PBE+D3 run on orthorhombic Ga₃AlP₄ in Amm2, no. 38, at 3 GPa finished: electron band mass = 0.35 m_e
rev-vdW-DF2 run on hexagonal GeSiC₂ in P6̄m2, no. 187, at 6 GPa finished: mean atomic volume = 13 Å³ per atom
DFT-PBE run on MoSTe, 2D sheet, +1% biaxial strain in its plane (remark: without LO-TO splitting) finished: highest Γ-point phonon frequency = 398 1/cm
PET-OMAD-S+D3(BJ) (machine-learned potential) run on monoclinic In₄Al₂B₂Sb₃As₅ in C2, no. 5 finished: ΔHf = 0.1 eV/atom
DFT-r2SCAN run on tetragonal RbKCl₂ in P4/mmm, no. 123, +1% uniaxial strain along [100] finished: mean atomic volume = 34 Å³ per atom
DFT-PBE run on rhombohedral Ca₂N in R3̄m, no. 166, at 3 GPa finished: relative volume variation = -7.582 %
DFT-PBE run on Mg6CoNi2 in P2, +2% biaxial strain in the (001) plane, other dimensions held finished: magnetic moment per atom = 0.1 Bohr magnetons per atom
DFT-PBE run on monoclinic Ni₃Bi₄ in C2/m, no. 12, +2% biaxial strain in the (001) plane finished: mean atomic volume = 22 Å³ per atom
PET-OMat-S (machine-learned potential) run on w-AlN, +1% uniaxial strain along [0001] finished: mean atomic volume = 11 Å³ per atom; vs experiment: unstrained AlN (P63mc): volume 10.43 Å³/atom (diffraction)
DFT-PBE run on hexagonal InAlO₃ in P6₃/mmc, no. 194 finished: lattice parameter a = 3.286 Å, unit cell dimension c = 12.03 Å, crystal density = 5.603 g/cm³, mean nearest-neighbor separation = 1.958 Å, shortest In–neighbor distance in the first coordination shell = 2.197 Å, d_max from In to its first coordination shell = 2.197 Å
DFT (LDA) run on orthorhombic V₃B₄ in Immm, no. 71, +0.8% biaxial strain in the (001) plane finished: mean atomic volume = 8 Å³ per atom; vs experiment: unstrained V3B4 (Immm): volume 8.62 Å³/atom (295 K, diffraction)
DFT-PBEsol run on cubic CsPbF3 in Pm-3m, +0.5% uniaxial strain along [001] (remark: without LO-TO splitting) finished: highest Γ-point phonon frequency = 162 1/cm
EAM (force field) run on orthorhombic W₃Mo₂ in Fmmm, no. 69, -1.2% biaxial strain in the (100) plane finished: energy difference ΔE with respect to the unstrained lattice = 7.849 meV per atom, average in-plane stress (tensile positive) = -6.627 GPa
DFT-r2SCAN run on monoclinic MnFeGaAs in P2₁, no. 4, +2.25% biaxial strain in the (010) plane finished: average DOS within approximately ±0.2 eV of the Fermi level = 0.522 states/eV per atom, spin polarization near the Fermi level = -14.09 %, largest local magnetic moment (spin contribution) = 2.654 μ_B
DFT-PBE run on Hg2ZnN2 in I4/mmm finished: mean atomic volume = 16 Å³ per atom
HSE06@PBE run on monoclinic ZnSiO₃ in C2/m, no. 12, +1% uniaxial strain along [010] finished: calculated direct gap Eg,dir = 4.553 eV
PET-OMat-S (machine-learned potential) run on trigonal Ge₄SnC₃ in P3m1, no. 156 finished: ΔHf = 0.7 eV/atom
DFT-r2SCAN run on hexagonal SbS in P6₃/mmc, no. 194 finished: calculated band gap Eg = 0.0 eV
DFT-PBE run on HfZrAs4 in Pmn21, -3% biaxial strain in the (100) plane finished: calculated band gap Eg = 0.0 eV
GW (G0W0 from PBE) run on CdZnF4 in Cmmm finished: calculated band gap Eg = 6.0 eV
PET-MAD-S 1.6 (machine-learned potential) run on TiPdZn2 in Fm-3m, +2.4% uniaxial strain along [110] finished: mean atomic volume = 14 Å³ per atom
HSE06@PBE run on BAlN2 in C2 finished: calculated band gap Eg = 4.0 eV
BLYP run on Ag2Cu2Al in R3m, +3.6% uniaxial strain along [0001], other dimensions held finished: energy difference ΔE with respect to the unstrained lattice = 8.409 meV per atom, uniaxial stress (tension positive) = 4.266 GPa
DFT-PBEsol run on tetragonal BaSrHf₂O₆ in P4/mmm, no. 123, +2.4% uniaxial strain along [110] finished: electron band mass = 0.47 m_e
DFT-PBEsol run on rhombohedral LaLuAl₂O₆ in R32, no. 155, -1% uniaxial strain along [0001] finished: mean lateral strain ε_lat = 0.188 %
PBE+U run on tetragonal BiMnCrO₆ in P4₂nm, no. 102 finished: ΔHf = -1.7 eV/atom
DFT-r2SCAN run on hexagonal Mg₂MoC₂F in P6̄m2, no. 187 finished: average DOS within approximately ±0.2 eV of the Fermi level = 0.533 states/eV per atom
DFT-PBE run on La3Co2Ni11Si2 in Cmmm finished: magnetic moment per atom = 0.1 Bohr magnetons per atom
DFT-PBEsol run on alpha-GdB₃O₆ finished: lattice parameter a = 9.644 Å, unit cell dimension b = 8.012 Å, unit cell dimension c = 6.210 Å, crystal density = 4.886 g/cm³, mean nearest-neighbor separation = 1.470 Å, cell angle beta (conventional cell) = 126.0 deg; vs experiment: b = 8.023 Å (single crystal, single-crystal X-ray diffraction, on the paper's own axes)
rev-vdW-DF2 run on monoclinic SnGe₃Te₄ in Pm, no. 6, -3% biaxial strain in the (001) plane finished: mean atomic volume = 28 Å³ per atom
HSE06@PBE run on monoclinic In₃B₅N₈ in C2, no. 5 finished: calculated direct gap Eg,dir = 3.376 eV
optB88-vdW run on Bi2Pd in I4/mmm finished: mean atomic volume = 26 Å³ per atom; vs experiment: volume 24.46 Å³/atom (diffraction)